Calculated properties

Task: estimate the GGA-PBEsol result for Nb4FeS8 in F-43m.
Answer: formation energy -0.99 eV per atom

Task: estimate the DFT-LDA result for TiTaSi2 in P4/mmm.
Answer: formation energy -0.31 eV per atom

Q: What does BLYP give for CoCu in P63/mmc?
A: The formation energy is 0.14 eV per atom.

Task: estimate the DFT-LDA result for Hf2SSe3 in Cm (remark: doubtful: it includes the strain energy of another functional's geometry).
Answer: formation energy -1.41 eV per atom

Q: What does GGA-PBEsol give for KTlI2 in P-3m1?
A: The formation energy is -1.17 eV per atom.

Q: What does r²SCAN give for K2BiPb3 in R-3m?
A: The formation energy is -0.32 eV per atom.

Q: What does GGA-PBEsol give for MnPd2Al in I4/mmm (remark: not the ground state)?
A: The formation energy is -0.55 eV per atom.

Q: What does GGA-PBEsol give for BaO2 in I41/amd (remark: doubtful)?
A: The formation energy is -0.96 eV per atom.
In experiments on BaO2 (I4/mmm), the formation enthalpy is -2.191 eV/atom (298 K, Kubaschewski thermochemical tables).